First-principles data

ZnCo2ScGe2 (P-3m1), Ga dopant on a Zn site, substituted fraction x = 1/6 by hybrid DFT (HSE06) -> substitution energy -0.21 eV
ordered GeS0.25Se0.75 (P21) by hybrid DFT (HSE06) -> calculated widest gap near the Fermi level 1.493 eV, calculated gap between filled and empty levels 1.493 eV [measured: GeS0.25Se0.75 (alloy, Pnma): band gap = 1.27 eV (nanostructure, diffuse reflectance)]